[DFT-PBE] hcp Hf (P63/mmc), (11-20) surface, 9.6 Å film: average nearest-neighbour interatomic distance = 3.027 Å, distance between the top and bottom atomic planes of the slab = 7.717 Å, smallest interatomic separation = 3.010 Å
[HSE06+D3(BJ)-ATM] rhombohedral GaIn4P5 (R3m, rhombohedral): calculated minimum direct energy gap = 1.290 eV; vs observed: Ga0.2In0.8P (alloy, F-43m): band gap 1.54 eV (single crystal, 300 K, direct, absorption)
[DFT-r2SCAN] hexagonal Co3Mn3AsP2 (P-62m, hexagonal): electronic density of states near the Fermi level (within about 0.4 eV) = 0.428 states/eV per atom, DOS spin polarization near EF = -23.30 %, maximum spin magnetic moment on a single atom = 3.334 μ_B
[DFT-HSE06] orthorhombic GeSc2SeTe3 (Imm2, orthorhombic), (100)-oriented surface, 14.5 Å film: electron affinity = 3.86 eV
[PBE0@PBE] monoclinic MoWS3Te (Pm, monoclinic), sheet, 1 layer (remark: doubtful): electron affinity = 3.72 eV
[DFT-r2SCAN] orthorhombic PtZrSi2 (Pmn21, orthorhombic): formation energy = -0.73 eV per atom
[DFT (LDA)] rutile hafnia, (100)-oriented surface, 7.2 Å film: calculated minimum direct energy gap = 3.948 eV; vs observed: bulk HfO2 (monoclinic, P21/c): smallest direct gap 5.61 eV (powder, 300 K, diffuse reflectance)
[DFT-PBE] rhombohedral AlGaN2 (R-3m, rhombohedral), (11-20)-oriented surface, 5.9 Å film: average nearest-neighbour interatomic distance = 1.932 Å, distance between the top and bottom atomic planes of the slab = 4.341 Å, smallest interatomic separation = 1.905 Å
[WC] cubic InAl3P4 (P-43m, cubic) (remark: doubtful: it includes the strain energy of another functional's geometry): formation energy = -0.48 eV per atom
[DFT-PBEsol] orthorhombic NbTiSi2 (Cmmm, orthorhombic), (010)-oriented surface, 9.0 Å film: WF = 3.87 eV
[PET-OMAD-S (machine-learned potential)] orthorhombic LiP5 (Pna21, orthorhombic), (100)-oriented surface, 5.3 Å film: E_surf = 0.70 J/m²
[DFT-r2SCAN] tetragonal InY3PN3 (P4/mmm, tetragonal) (remark: doubtful: the cell and its end members may not have kept one structure): enthalpy of mixing ΔH_mix from the Pm-3m end members Y3InN4 and Y3InP4 = 269.9 meV per atom
[optB86b-vdW] PbSn3O4 (Amm2), sheet, 2 layers: mh* (harmonic average over directions) = 2.365 mₑ
[PBE+rVV10L] CrB-type calcium monosilicide (remark: doubtful: it includes the strain energy of another functional's geometry): formation energy = -0.56 eV per atom; vs observed: formation enthalpy -99.2 kJ/mol (give or take 0.023, at 298 K, from vapour pressures by Knudsen effusion)
[r2SCAN+rVV10] rhombohedral YbNaS2 (R-3m, rhombohedral), neutral interstitial H atom (H_{i}), 28-atom cell, from the pure elements (remark: doubtful: it includes the strain energy of another functional's geometry): energy of formation = 2.13 eV
[DFT-PBEsol] monoclinic AlGa2BN4 (Pm, monoclinic), neutral missing B atom (VB), 32-atom cell: maximum spin magnetic moment on a single atom = 0.441 μ_B